Calculated properties

HSE06 gives orthorhombic Co₃Al₂GeO₈ [Imm2] (uniaxially strained by -2.25% along [100]) a magnetic moment per atom of 0.21 μB/atom.

PBEsol+D3 gives α-cristobalite SiO2 [P41212] an enthalpy of formation of -2.83 eV/atom. In the lab, it shows a formation enthalpy of -909.5 kJ/mol, or -3.142 eV/atom (α-cristobalite, 298 K).

GGA-PBEsol predicts that FeNi3B4 [Pm] (+1.8% shear strain between [010] and [001]) has a magnetic moment per atom of 0.07 μB/atom.

PET-MAD-S 1.6 (machine-learned potential) gives hexagonal Nb₅P₆ [P6₃/mcm] ((0001) in-plane biaxial strain of -1.5%) a mean atomic volume of 16.5 Å^3/atom.

rVV10 gives rhombohedral GeSb₂Se₄ [R3m] a calculated density of 5.502 g/cm^3, an average nearest-neighbour interatomic distance of 2.825 angstrom, a unit cell dimension a of 4.087 angstrom, a unit cell dimension c of 39.55 angstrom and a shortest interatomic distance involving Ge of 2.691 angstrom.

r2SCAN+D3(BJ)-ATM gives orthorhombic HfNbTi₂O₈ [Cmm2] (under +4.5% shear between [100] and [001]) a calculated bandgap energy of 0.00 eV.

PET-MAD-S 1.6 (machine-learned potential) gives Ti3NiSi4 [Pm] (+1.5% biaxial strain in the (001) plane) a mean atomic volume of 14.2 Å^3/atom.

HSE06+D3(BJ) gives PbZn2N2 [P-3m1] a calculated direct band gap of 0.186 eV.

GFN1-xTB (tight binding) predicts that a 2D slab of BN (boron nitride) (+1.5% in-plane biaxial strain) has a lowest zone-center optical phonon frequency (negative if imaginary) of 707.1 cm-1.

GGA-PBE gives rhombohedral CrWMoC₂ [R3m] (fixed TiWMoC₂ cell) a density of states N(E) averaged over approximately EF ± 0.2 eV of 0.707 states/eV per atom, a spin polarization P close to the Fermi level of 29.61 %, a largest single-site spin moment (m_max) of 0.824 μB, a Drude plasma energy ħω_p averaged over directions of 3.821 eV, a basal-plane Drude plasma energy ħω_p of 4.320 eV and a c-axis Drude plasma frequency of 2.543 eV.

GGA-PBE predicts that KAgIn2Se4 [I-4] has a unit cell dimension a of 6.818 angstrom, a unit cell dimension c of 11.02 angstrom, a calculated density of 4.488 g/cm^3 and an average nearest-neighbour interatomic distance of 2.706 angstrom.

r2SCAN+rVV10 gives rhombohedral GaAlO₃ [R3m] (-3% [11̄00] uniaxial strain, lateral dimensions fixed) a calculated direct band gap of 2.613 eV. In the lab, GaAlO3 (alloy, R-3c) shows a band gap of 6.45 eV (film, XPS energy-loss onset).

GGA-PBEsol gives hexagonal TiSiC₂ [P6₃mc] (fixed HfSiC₂ cell) a G_Hill of 75.25 GPa, a Young's modulus (Voigt–Reuss–Hill average) of 185.3 GPa, a c11 of 247.7 GPa, a c12 of 53.84 GPa and a c13 of 60.19 GPa.

SevenNet-0 (machine-learned potential) gives pseudobrookite-type magnesium dititanate an enthalpy of formation of -3.04 eV/atom. Experimentally, it has a formation enthalpy of -2509 kJ/mol (298 K, NIST-JANAF thermochemical tables).

GGA-PBE predicts that rhombohedral TlLuS₂ [R3̄m] (+2% [0001] uniaxial strain, lateral dimensions fixed) has a calculated direct band gap of 2.484 eV.

SevenNet-0 (machine-learned potential) gives orthorhombic YTaO₄ (yttrium tantalate) [Cmmm] (remark: without LO-TO splitting) an ω_max(Γ) of 771 cm-1. Measurements on YTaO4 (M fergusonite (monoclinic)) find a highest zone-centre phonon of 825 cm⁻¹ (Raman-active modes only, Raman spectroscopy).

GGA-PBEsol gives cubic TiNbRu₂ [Fm3̄m] a mean Fermi velocity ⟨vF⟩ of 3.422 10⁵ m/s, a G_Hill of 73.20 GPa, a Young's modulus (Voigt–Reuss–Hill average) of 199.8 GPa, a c11 of 323.0 GPa, a c12 of 207.2 GPa and a c44 of 85.65 GPa.

r²SCAN predicts that hexagonal KHgSb [P6₃mc] (remark: without LO-TO splitting) has an ω_max(Γ) of 131 cm-1.

r²SCAN predicts that trigonal TaTiC [P3̄m1] has a mean atomic volume of 13.5 Å^3/atom.

GGA-PBE gives cubic ordered Ge₂.₅Si₀.₅N₄ [F4̄3m] a calculated direct band gap of 1.912 eV.

GGA-PBEsol gives trigonal Mg₃SeTe₂ [P3m1] ((0001) in-plane biaxial strain of -0.5%) a unit cell dimension a of 4.409 angstrom, a unit cell dimension c of 10.93 angstrom, a calculated density of 3.674 g/cm^3, an average nearest-neighbour interatomic distance of 2.672 angstrom, a minimum first-shell coordination distance d_min of Mg of 2.569 angstrom and a distance from Mg to its farthest first-shell neighbor of 2.784 angstrom.

PET-OMat-S (machine-learned potential) gives hexagonal close-packed lanthanum ((0001) in-plane biaxial strain of +1.6%) an energy difference ΔE with respect to the unstrained lattice of 2.001 meV atom⁻¹ and a half-trace of the in-plane stress tensor (compression negative) of 0.505 GPa.

GGA-PBEsol gives tetragonal MnRu₃ [P4/mmm] (fixed MnNi₃ cell) a magnetic moment per atom of 0.00 μB/atom.

HSE06@PBE gives rhombohedral Ba₂NBr [R3̄m] a calculated direct band gap of 2.020 eV.

r²SCAN gives hexagonal Ru₅Pt₃ [P6̄m2] ((0001) in-plane biaxial strain of -2%) a density of states N(E) averaged over approximately EF ± 0.2 eV of 1.006 states/eV per atom, an energy difference ΔE with respect to the unstrained lattice of 22.28 meV atom⁻¹ and a half-trace of the in-plane stress tensor (compression negative) of -13.35 GPa.

HSE06 predicts that monoclinic Ge₇Si₅ [Cm] has a calculated bandgap energy of 1.01 eV.

GGA-PBEsol gives NaAlSi [P4/nmm] a unit cell dimension a of 4.104 angstrom, a unit cell dimension c of 7.296 angstrom, a calculated density of 2.110 g/cm^3, an average nearest-neighbour interatomic distance of 2.744 angstrom, a minimum first-shell coordination distance d_min of Na of 3.110 angstrom and a distance from Na to its farthest first-shell neighbor of 3.521 angstrom. As measured, it has a = 4.119, c = 7.362 Å (polycrystal).

GGA-PBEsol gives brookite titanium dioxide [Pbca] ((001) in-plane biaxial strain of +1.2%) a unit cell dimension a of 5.192 angstrom, a lattice parameter b of 9.295 angstrom, a unit cell dimension c of 5.382 angstrom, a calculated density of 4.085 g/cm^3, an average nearest-neighbour interatomic distance of 1.892 angstrom and a minimum first-shell coordination distance d_min of O of 1.871 angstrom. In experiments on TiO2 (oP24, Pbca), a = 9.19 Å (on the paper's own axes). In experiments on unstrained TiO2 (brookite, Pbca), the density is 4.13 g/cm³ (specific gravity).

GGA-PBE predicts that cubic SrTaO₃ has a mean atomic volume of 13.4 Å^3/atom.

rigid-ion Morse (force field) predicts that orthorhombic calcium titanate (+2% (001) biaxial strain, out-of-plane dimension fixed) has an energy difference ΔE with respect to the unstrained lattice of 11.57 meV atom⁻¹ and a half-trace of the in-plane stress tensor (compression negative) of 7.852 GPa.

LDA+U predicts that tetragonal SiWO₅ [I4mm] has a mean atomic volume of 14.5 Å^3/atom.

GGA-PBEsol gives SnV4Ge5 [Imm2] (on the lattice of SnSi4Ge5) (remark: doubtful) a magnetic moment per atom of 0.05 μB/atom.